First-principles data

In experiments on PbS0.5Se0.5 (alloy, Fm-3m), the band gap is 0.33 eV (300 K). At the DFT (r2SCAN) level, Pb2SeS (P4/mmm) shows a calculated band gap of 0.6 eV.